- ordered In0.25Ga0.75N (Pm, #6): N12-SX calculated energy gap 2.40 eV [experiment: In0.25Ga0.75N (alloy, wurtzite, P63mc): band gap 2.71 eV (film, spectroscopic ellipsometry)]
- AlFe2B2 MAB phase: rMS-RPBEl ΔE_f -0.39 eV per atom
- ScPOTeSe2 (P1, #1): HSE06 S-wave velocity of the polycrystalline material 1.657 km s⁻¹, Debye temperature from elastic constants 184.9 K
- SrOs2O6 (P-31m): GGA-PBEsol Hill-averaged shear modulus G_H 35.75 GPa, isotropic Young's modulus in the Voigt–Reuss–Hill (VRH) scheme 95.85 GPa, elastic stiffness constant C11 207.7 GPa, elastic stiffness constant C12 138.5 GPa, elastic stiffness constant C13 64.76 GPa, elastic stiffness constant C33 89.56 GPa
- Cu6IrRh (P4/mmm, #123): HISS (remark: doubtful) density of states within about 0.2 eV of the Fermi energy 0.505 states/eV per atom
- RhZr2P (Amm2, #38): GGA-PBEsol ΔE_f -1.11 eV per atom
- SrYInSnO6 (R3): GGA-PBEsol elastic stiffness constant C33 178.7 GPa, elastic stiffness constant C44 51.74 GPa, Poisson's ratio (Hill) 0.324, polycrystalline longitudinal sound velocity 5.932 km s⁻¹, S-wave velocity of the polycrystalline material 3.030 km s⁻¹, Debye temperature from elastic constants 419.0 K
- RbCsTe (F-43m, #216): GGA-PBEsol (remark: doubtful) harmonic mean of the directional hole effective masses 1.919 m0
- Pt5V (Cmmm, #65), cell parameters taken from TiPt5: r²SCAN magnetic moment 0.22 μB per atom
- ordered PtSe1.5Te0.5 (P3m1, #156), at p = 1 GPa: r²SCAN+D3(BJ) length of lattice vector a 3.819 angstrom, unit-cell edge length c 10.04 angstrom, mass per unit volume 9.887 g cm⁻³, average nearest-neighbour interatomic distance 2.555 angstrom, smallest first-neighbour distance of selenium 2.530 angstrom, d_max from Se to its first coordination shell 2.557 angstrom
- Gd2Si2O7 (C2/m): DD-r²SCANH largest on-site spin moment 6.954 Bohr magnetons
- SnIr3Ti3Li3Si2 (Imm2, #44), biaxial ε_∥ = +1.5%, (100) plane: r²SCAN+D3(BJ)-ATM+SOC volume 14.1 Å³ per atom
- CuAuSr2As2 (P-6m2, #187): BLYP ΔE_f -0.91 eV per atom
- Ga2BiLaO6 (R3, #146): RPA@r²SCAN ΔE_f -2.32 eV per atom
- Ge2O3 (R-3): r²SCAN+rVV10 harmonic mean of the directional hole effective masses 0.680 m0
- Ta2BaP2 (I4/mmm, #139): LDA ΔE_f -0.84 eV per atom
- BiNa2Rb (Fm-3m, #225): HSE06 calculated direct gap E_g,dir 0.402 eV
- BiFeV (P63/mmc, #194): GGA-PBEsol volume 15.4 Å³ per atom
- Al2GaIn3Sb6 (Cm, #8): r²SCAN harmonic mean of the directional hole effective masses 0.084 m0, frequency of the highest optical mode at Γ in the computed cell 307.8 1/cm, excess enthalpy over a mechanical mixture of Cm Ga2AlSb3 and Cm In2AlSb3 0.069 meV per atom
- Ga2InScN4 (R-3m, #166): GGA-PBEsol volume 10.6 Å³ per atom
- AlMgCa (P-62m, #189): rSCAN (remark: doubtful: it includes the strain energy of another functional's geometry) ΔE_f -0.20 eV per atom
- Ga3Al3InP4Sb3 (Cm, #8), biaxial ε_∥ = +3%, (001) plane: SevenNet-0+D3(BJ) (machine-learned potential) volume 24.6 Å³ per atom
- CrB-type NbB (Cmcm, #63), biaxial ε_∥ = +1.5%, (010) plane: HSE06 density of states within about 0.2 eV of the Fermi energy 0.201 states/eV per atom, average electron speed at the Fermi level 6.313 10⁵ m/s, strain energy E_s 10.26 meV per atom, average in-plane normal stress (+ tensile, − compressive) 9.468 GPa
- Cd5ZnS3Se3 (R3): r²SCAN length of lattice vector a 7.242 angstrom, unit-cell edge length c 20.57 angstrom, mass per unit volume 5.121 g cm⁻³, average nearest-neighbour interatomic distance 2.505 angstrom
- tetragonal TiPbO3 (P4mm, #99): r²SCAN (remark: without LO-TO splitting) top zone-centre optical mode 741 1/cm [experiment: highest zone-centre phonon 626.8 cm⁻¹ (tetragonal perovskite, ceramic, 300 K, unpolarised Raman)]
- Ta4CP (C2/m): r²SCAN (remark: without LO-TO splitting) top zone-centre optical mode 591 1/cm
- SbAlPAs (R3m, #160): r²SCAN mass per unit volume 3.918 g cm⁻³, average nearest-neighbour interatomic distance 2.495 angstrom, length of lattice vector a 3.948 angstrom, unit-cell edge length c 47.97 angstrom, mean Sb-site bond distance (CN = 4) 2.831 angstrom
- Ti2N2O (I4/mmm, #139): HSE06 (remark: without LO-TO splitting) top zone-centre optical mode 783 1/cm
- TiTa5C6 (P-3m1): GGA-PBEsol elastic stiffness constant C33 564.2 GPa, elastic stiffness constant C44 256.6 GPa, Poisson's ratio (Hill) 0.227, polycrystalline longitudinal sound velocity 6.875 km s⁻¹, S-wave velocity of the polycrystalline material 4.084 km s⁻¹, Debye temperature from elastic constants 609.5 K
- AuSr2 (Fm-3m, #225): HSE06 volume 38.5 Å³ per atom
- Nb5W3 (P4/mmm): PET-OMAD-S (machine-learned potential) Hill-averaged shear modulus G_H 54.06 GPa, isotropic Young's modulus in the Voigt–Reuss–Hill (VRH) scheme 148.3 GPa, elastic stiffness constant C11 279.8 GPa, elastic stiffness constant C12 153.7 GPa, elastic stiffness constant C13 148.9 GPa, elastic stiffness constant C33 275.0 GPa
- TaFeO4 (I-4m2, #119), (001) biaxial strain, ε_∥ = -3.6%, ε_⊥ = 0: HSE06 magnetic moment 0.00 μB per atom